Computed values

We ran PET-OMat-S+D3(BJ) (machine-learned potential) on aluminum tantalate (P-4m2) (at 8 GPa) and found that its volume is 9.5 Å³/atom. In the lab, AlTaO4 (C2/m) at ambient pressure shows a volume of 11.73 Å³/atom (diffraction).
When PtNiGeSi (Pmc2_1) (+3% uniaxial strain along [001]) is calculated with PET-MAD-S 1.6 (machine-learned potential), the volume is 14.3 Å³/atom.
We ran r2SCAN on 8H-silicon carbide (-4.5% uniaxial strain along [0001]) and found that its volume is 10.0 Å³/atom. In the lab, unstrained SiC (8-layer polytype, P63mc) shows a volume of 10.34 Å³/atom (diffraction).
We ran PET-MAD-S 1.6 (machine-learned potential) on Na3Li3Bi2 (P3m1) and found that its volume is 26.0 Å³/atom.
We ran r2SCAN+D3(BJ) on WHfS4 (P-6m2) and found that its volume is 19.9 Å³/atom.
When MgCa2TeO6 (Fm-3m) is calculated with PBEsol, the volume is 11.8 Å³/atom.
We ran PBE on copper indium oxide (R3m) and found that its volume is 14.3 Å³/atom. In the lab, CuInO2 (R-3m) shows a volume of 13.60 Å³/atom (diffraction).
We ran PBE+D3(BJ) on Bi2Te2Se (R3m) (-0.8% uniaxial strain along [1-100]) and found that its volume is 31.6 Å³/atom.